First-principles data

- LiGeF3 (R3m, rhombohedral): PET-MAD-S 1.6 (machine-learned potential) formation energy from the elements -2.61 eV/atom
- Ni2AuSn (I4/mmm): DFT (PBEsol) formation energy from the elements -0.14 eV/atom
- cadmium hafnate (Cmcm, orthorhombic): MACE-MPA-0 (machine-learned potential) formation energy from the elements -2.59 eV/atom
- BaNi2Al2 (C2/m, monoclinic): rSCAN (remark: doubtful: it includes the strain energy of another functional's geometry) formation energy from the elements -0.29 eV/atom
- lithium aluminum disulfide (P-3m1, trigonal): PET-OMAD-S (machine-learned potential) formation energy from the elements -1.29 eV/atom
- Y2PdCuAl4 (Amm2, orthorhombic): N12 formation energy from the elements -0.66 eV/atom
- AgAlGeS4 (I-4, tetragonal): AM05 formation energy from the elements -0.51 eV/atom
- Hf2IClBr4 (Pm, monoclinic): DFT-LDA (remark: doubtful: it includes the strain energy of another functional's geometry) formation energy from the elements -1.61 eV/atom
- Sb3GaPAs3 (R3m): PET-OMAD-S (machine-learned potential) formation energy from the elements 0.07 eV/atom
- alpha-strontium disilicide: DFT (PBEsol) formation energy from the elements -0.41 eV/atom; vs experiment: SrSi2 (I41/amd): formation enthalpy -120.9 kJ/mol, or -0.4177 eV/atom (298 K, Knudsen effusion mass spectrometry and weight loss)
- Ag2Si (R-3m, rhombohedral): optB88-vdW formation energy from the elements 0.24 eV/atom
- CoNi3Cu2In2 (Fmmm, orthorhombic): PET-OMat-S (machine-learned potential) formation energy from the elements 0.01 eV/atom
- Co2InB2 (Cmmm, orthorhombic): HSE06 hybrid DFT formation energy from the elements 0.15 eV/atom
- Sr2NaO2Br (R-3m, rhombohedral): r2SCAN+D4 (remark: doubtful: it includes the strain energy of another functional's geometry) formation energy from the elements -2.43 eV/atom
- InB3Sb4 (Cm, monoclinic): r2SCAN+D4+SOC (remark: doubtful: it includes the strain energy of another functional's geometry) formation energy from the elements 0.40 eV/atom
- TaRu2 (Cmmm): OFR2 formation energy from the elements -0.23 eV/atom
- Pd5SnGe (P4/mmm, tetragonal): DFT (PBEsol) formation energy from the elements -0.56 eV/atom
- K2Bi2O2SSe (P4mm, tetragonal): r2SCAN+D3(BJ) formation energy from the elements -0.95 eV/atom
- Cu3AsTe4 (I-42m, tetragonal): SOGGA (remark: doubtful: it includes the strain energy of another functional's geometry) formation energy from the elements 0.04 eV/atom
- Sr3PbSe4 (P4/mmm, tetragonal): TM formation energy from the elements -1.75 eV/atom
- SbGa3P4 (P3m1, trigonal): revTPSS (remark: doubtful: it includes the strain energy of another functional's geometry) formation energy from the elements -0.10 eV/atom
- MgIn2SiO6 (R3, rhombohedral): r2SCAN meta-GGA formation energy from the elements -2.34 eV/atom
- Au2ZnSiO4 (I-4, tetragonal): DFT (PBEsol) formation energy from the elements -1.09 eV/atom
- LiClF2 (P63/mmc, hexagonal): r2SCAN meta-GGA formation energy from the elements -1.75 eV/atom